First-principles data

PET-OMAD-S (machine-learned potential) gives ordered Ta0.4Nb0.6C (space group Immm) (-0.75% axial strain in the [100] direction) a V/N of 11.0 Å^3/atom.
r2SCAN meta-GGA gives HfLaNaO6Sn (space group I-4) (-0.8% axial strain in the [110] direction) a V/N of 13.0 Å^3/atom.
DFT (PBE) gives Ba2TiSnO6 (space group P4/mmm) a V/N of 13.8 Å^3/atom.
r2SCAN meta-GGA predicts that Cl6CuInRb2 (space group Fm-3m) has a V/N of 25.7 Å^3/atom.
PBE+D3(BJ) gives 1T-Se2Sn (-2% axial strain in the [1-100] direction) a V/N of 25.4 Å^3/atom. As measured, unstrained Se2Sn (P-3m1) has a volume of 25.74 Å³/atom (diffraction).
revPBE+D3(BJ) predicts that rocksalt OSr has a V/N of 17.1 Å^3/atom. In the lab, it shows a volume of 17.19 Å³/atom (298 K, diffraction).
GFN1-xTB (tight binding) gives ordered NbW0.5Mo0.5S4 (space group Pmm2) (+2% axial strain in the [100] direction) (remark: doubtful: this method may have relaxed the cell to another structure than the given one) a V/N of 17.0 Å^3/atom.
MACE-MPA-0 (machine-learned potential) gives CeFeSi (space group P4/nmm) a V/N of 18.0 Å^3/atom.